* HgSbS3 in P-1: MACE-MPA-0+D3(BJ) (machine-learned potential) volume 25 Å³ per atom
* SiGeC2 in P-4m2: r²SCAN+D3(BJ) calculated widest gap near the Fermi level 1.784 eV, calculated gap between filled and empty levels 1.784 eV
* FeAsS in P21/c, (010) surface, 11.2 Å film: hybrid DFT (HSE06) (remark: doubtful: the step to a band edge, which was taken from another method's bands, may not hold here) calculated band gap 0.8 eV [measured: bulk FeAsS (P21/c): band gap 0.78 eV]
* HfZrSi2S2 in Imma: DFT-PBEsol bulk modulus 143 GPa
* Al2CS in R-3m, (11-20) facet, 6.4 Å slab: rev-vdW-DF2 surface energy 1.7 J/m²
* simple cubic selenium in Pm-3m: AM05 calculated band gap 0.0 eV [measured: Se (P3121): band gap 1.85 eV]
* Hf2TiZrS8 in P2/m: PBE+D3(BJ) density 5.013 g/cm³, mean distance to the nearest neighbour 2.498 Å, lattice constant a 6.162 Å, lattice constant b 3.559 Å, lattice constant c 11.37 Å, β of the conventional cell 90.05 °
* In2GaAlO6 in P-6m2, neutral O vacancy (next to 3 Al), 30-atom cell, from the pure elements: PBE+D4 (remark: doubtful: it includes the strain energy of another functional's geometry) formation energy 6.3 eV
* Mo3InSe3 in P6_3/m, (10-10) facet, 15.2 Å slab: hybrid DFT (HSE06) calculated band gap 0.0 eV [measured: bulk Mo3InSe3 (P63/m): band gap 0 eV (a metal, no gap)]
* ZrTaCN in R3m, (11-20) facet, 4.8 Å slab: MS2 density of states within about 0.2 eV of the Fermi level 0.470 states/eV per atom
* HfZrTiMoSi8 in P2: SevenNet-0 (machine-learned potential) formation energy -0.6 eV per atom
* ZrSi2 in Cmcm: LAK density of states within about 0.4 eV of the Fermi level 0.220 states/eV per atom
* GaAl2As3 in Imm2, neutral V_{Al} defect, relative to the pure elements, supercell of 30 atoms: DFT-PBEsol formation energy 3.9 eV
* löllingite (iron diarsenide), neutral V_{Fe} defect, supercell of 24 atoms, under arsenic-rich conditions: DFT-PBEsol formation energy 1.3 eV
* beta-silicon nitride, (0001) facet, 4.4 Å slab: WC calculated smallest direct gap 1.341 eV [measured: bulk Si3N4 (cubic spinel, Fd-3m): band gap 4.8 eV (powder, soft X-ray absorption and emission spectroscopy)]
* Ru2Ir in P-3m1, (0001) surface, 13.2 Å film: optB88-vdW (remark: doubtful: it includes the strain energy of another functional's geometry) surface energy 3.0 J/m²
* AgCuSn, (001) film, thickness ≈ 13 Å, Sb substituted for the outermost Sn: DFT-PBEsol mean distance to the nearest neighbour 2.685 Å, height between the outermost atoms 9.961 Å, distance from a replaced site to the nearest atom of the rest of the film 2.746 Å
* L12 ScIn3, (111) facet, 12.9 Å slab: DFT-PBEsol density of states within about 0.2 eV of the Fermi level 0.552 states/eV per atom
* ZrNI (zirconium nitride iodide) in R-3m, sheet, 2 monolayers: PBE+D3(BJ) electron affinity 4.4 eV
* Zn2Ge2As3P in C2: SCAN (remark: doubtful: it includes the strain energy of another functional's geometry) energy of mixing from ZnGeAs2 and ZnGeP2 in the I-42d structure 3.401 meV/atom
* Ge2SSe in P2_1/m, sheet, number of layers: 1: HSE06@PBE calculated smallest direct gap 1.801 eV [measured: bulk Ge2SSe (alloy, Pnma): smallest direct gap 1.38 eV (polarised absorption and photoreflectance)]
* CdGePAs in R3m, (11-20) facet, 8.1 Å slab: MACE-MPA-0 (machine-learned potential) surface energy 0.1 J/m²
* LaPd2Sb2 in P4/nmm, Pb_{Sb} defect (4-fold site), 12.5% Pb substitution: DFT (r2SCAN) density of states within about 0.4 eV of the Fermi level 0.432 states/eV per atom
* HfTiSi2 in Pmc2_1, (110) facet, 9.0 Å slab: r²SCAN+SOC work function 3.4 eV
* Ge3P4 in P63/m: optB86b-vdW (remark: doubtful: it includes the strain energy of another functional's geometry) formation energy 0.3 eV per atom
* Pt4SiGe in Cmmm, neutral Pt-on-Si antisite, 24-atom cell, from the pure elements: PET-OMat-S (machine-learned potential) formation energy 2.8 eV
* WMo in Cmmm, (010) facet, 13.5 Å slab: DFT (r2SCAN) work function 4.7 eV
* monoclinic CNTh in #12, Ba dopant on a Th site, 1 of 8 replaced: r²SCAN+D3(BJ) (remark: doubtful: the cell isn't fully relaxed) net spin moment of the cell 1.556 μB, largest spin moment on one atom 0.197 μB
* ZrTi2N3 in I4/mmm, Ti-site vanadium, 1 out of 10: DFT (r2SCAN) density of states within about 0.4 eV of the Fermi level 0.383 states/eV per atom, spin polarisation near the Fermi level -0.71 %, net spin moment of the cell 1.577 μB, largest spin moment on one atom 1.554 μB
* HfIr3CoRh2As4 in Pm: DFT (r2SCAN) (remark: doubtful: it includes the strain energy of another functional's geometry) formation energy -0.4 eV per atom
* TiNiGe in Pnma, (100) facet, 9.2 Å slab: DFT (LDA) surface energy 2.7 J/m²
* 1T-hafnium diselenide in P-3m1, sheet, number of layers: 1: DFT (LDA) ionization potential 5.6 eV